Computed values

According to MS-B86bl, A15 AuV3 (+1% [110] uniaxial strain) has a density of states within about 0.2 eV of the Fermi level of 1.614 states/eV per atom. At the DFT-PBEsol level, Ru6AgPt (P4/mmm, no. 123) (remark: without LO-TO splitting) shows a highest zone-center phonon frequency of 229 cm⁻¹. According to sX-LDA, CO2 (P42/mnm) (at 4 GPa) has a calculated smallest direct gap of 8.998 eV. According to HSE06+D3, C11H8BrN3O (P-1, no. 2) has a longest distance from Br to its first shell of neighbours of 1.887 Å. As measured, unstrained Cu4O3 (I41/amd) has a volume of 12.09 Å³/atom (diffraction). At the MACE-MPA-0 (machine-learned potential) level, paramelaconite (Cu4O3) (+0.75% [100] uniaxial strain) shows a volume of 12.4 Å³ per atom. According to hybrid DFT (HSE06), CoMo4Nb (F-43m, no. 216) (at the lattice parameters of NbFe4Co) has a calculated band gap of 0.00 eV. At the BEEF-vdW level, iridium triiodide (P-31m, no. 162) shows a volume of 37.7 Å³ per atom. Measurements on unstrained HgS (P3121) find a band gap of 2.0 eV (red form). According to HSE06+D3, cinnabar (mercury(II) sulfide) (P3221, no. 154) (applied [1-100]–[11-20] shear of +4.5%) has a calculated band gap of 2.52 eV.